1. ZrPt2S2Se4 (P3m1): LDA DOS near EF (about ±0.2 eV) 0.134 states/eV per atom
2. stibnite Sb2S3 (Pnma), ε_biax = +4.5% in the (001) plane: PET-OMat-S+D3(BJ) (machine-learned potential) (remark: without LO-TO splitting) highest-frequency Γ mode without LO–TO splitting 319 cm-1
3. Ti2BN (Cmcm), +2.25% shear deformation between [100] and [010]: r2SCAN average nearest-neighbour interatomic distance 1.954 angstrom, shortest center-to-vertex distance in the Ti coordination polyhedron 2.002 angstrom, maximum first-shell bond length around titanium 2.175 angstrom
4. Sn3TiTe8 (P2/m): rVV10 formation energy from the elements -0.22 eV atom⁻¹
5. CdAs2 (I4_122), -4.5% biaxial strain in (110), no Poisson relaxation: r2SCAN elastic strain energy 44.05 meV atom⁻¹, average in-plane stress (σxx + σyy)/2 (tensile > 0) -6.920 GPa
6. CuAu-ordered AlCuSe2 (P-4m2), +0.8% [110] uniaxial strain: HSE06+D3 wavenumber of the lowest-lying optical phonon at the Brillouin zone centre (negative if imaginary) 62.89 cm-1
7. c-BAs, at a pressure of 12 GPa: GFN1-xTB (tight binding) average volume per atom 12.2 Å^3/atom [experiment: BAs (F-43m) at ambient pressure: volume 13.63 Å³/atom (diffraction)]
8. monoclinic wolframite-type WCuO4: LDA (remark: not the ground state) net spin moment 0.13 μ_B/atom
9. Pd4Si (Cmmm): PET-MAD-S 1.6 (machine-learned potential) bulk modulus K 154 GPa [experiment: Pd4Si (amorphous): bulk modulus 180 GPa]
10. CoMo (P4/mmm), ε_biax = +1% in the (001) plane: BEEF-vdW wavenumber of the lowest-lying optical phonon at the Brillouin zone centre (negative if imaginary) 171.1 cm-1
11. H2InI5 (P1): evGW0@r2SCAN calculated band gap 4.55 eV
12. TiBe5 (P6/mmm): SevenNet-l3i5 (machine-learned potential) (remark: without LO-TO splitting) highest-frequency Γ mode without LO–TO splitting 761 cm-1